DFT results

When C2 Si1 Zr1 (P3m1) ((0001) in-plane biaxial strain of -1.5%) is calculated with PBE0, the theoretical minimum direct band gap is 1.838 eV.
When CaNi2Ge2 (I4/mmm) is calculated with PET-OMAD-S (machine-learned potential), the mean atomic volume is 16.1 Å3/atom.
When Cd1 S1 Se2 Zn2 (I-4m2) is calculated with DFT-PBEsol, the incompressibility is 65 GPa.
Experiment gives Se1 Zn1 (F-43m) a volume of 22.76 Å³/atom (diffraction). We ran DFT-PBEsol on Se1 Zn1 (P63/mmc) and found that its mean atomic volume is 18.5 Å3/atom.
We ran DFT-r2SCAN on Ag1 Au1 In1 Sn1 (P3m1) and found that its formation energy is -0.11 eV/atom.
When TiAgAl2 (P4/mmm) is calculated with DFT-PBE, the product of resistivity and electron mean free path in the ab plane is 18.11 10⁻¹⁶ Ω m² and the (ρλ)_c is 10.25 10⁻¹⁶ Ω m².
When HfSiC2 (R3m) is calculated with MACE-MPA-0 (machine-learned potential) (remark: doubtful: the cell is unstable against strain in DFT), the C11 is 175.8 GPa, the C12 is 139.4 GPa, the C13 is 104.5 GPa, the C33 is 287.8 GPa and the C44 is -9.86 GPa.
As measured, NaF (Fm-3m) has a bulk modulus of 48.5 GPa. We ran PET-OMAD-S (machine-learned potential) on rocksalt NaF and found that its incompressibility is 46 GPa.
In experiments on MgB2 (P6/mmm), the plasma energy is 6.3 eV (roughly, along c, from the spectral weight below 1.7 eV, at room temperature, by ellipsometry and reflectivity, on a single crystal). In experiments on MgB2 (P6/mmm) at ambient pressure, the plasma energy is 6.3 eV (in the basal plane, 295 K, ellipsometry and reflectivity). When hexagonal MgB2 (at p = 5 GPa) is calculated with DFT-r2SCAN, the mean density of states in a window of roughly ±0.2 eV centred on E_F is 0.214 states/eV per atom, the mean carrier speed at the Fermi energy is 8.794 10⁵ m/s, the orientationally averaged unscreened plasma frequency is 7.199 eV, the intraband plasma energy for polarisation parallel to the basal plane is 7.339 eV, the unscreened plasma frequency along c is 6.911 eV and the direction-averaged ρλ is 9.108 10⁻¹⁶ Ω m².
We ran DFT-PBEsol on Ga2 Ir1 Li1 (Fm-3m) and found that its incompressibility is 140 GPa.
When HfTaCu2 (P-6m2) is calculated with DFT-r2SCAN, the mean atomic volume is 16.0 Å3/atom.
When antifluorite Rb2S (Fm-3m) (at p = 2 GPa) is calculated with DFT-PBEsol, the Voigt–Reuss–Hill shear modulus is 8.08 GPa, the modulus of elasticity (Hill average) is 21.97 GPa, the C11 is 39.38 GPa, the C12 is 19.51 GPa and the C44 is 7.03 GPa.
We ran vdW-DF-C09 on In1 N2 Sc1 (R3m) and found that its orientationally averaged effective hole mass (harmonic average) is 0.908 mₑ.
Measurements on Rh (Fm-3m) find a volume of 13.75 Å³/atom (diffraction). When Rh (Fm-3m) is calculated with SCAN, the mean atomic volume is 13.5 Å3/atom.
As measured, Cs2SnCl6 (vacancy-ordered double perovskite, Fm-3m) at ambient pressure has a band gap of 3.9 eV. We ran HSE06@PBE on vacancy-ordered double perovskite Cs2SnCl6 (Fm-3m) (at p = 4.5 GPa) and found that its theoretical minimum direct band gap is 3.597 eV.
We ran DFT-PBEsol on CrB-type NiB ((100) biaxial strain, ε_∥ = -3.6%, ε_⊥ = 0) and found that its mean density of states in a window of roughly ±0.2 eV centred on E_F is 0.265 states/eV per atom, its mean carrier speed at the Fermi energy is 4.611 10⁵ m/s, its orientationally averaged unscreened plasma frequency is 4.881 eV, its direction-averaged ρλ is 11.52 10⁻¹⁶ Ω m², its strain energy E_s is 46.33 meV atom⁻¹ and its mean biaxial stress (tension positive) is -28.76 GPa.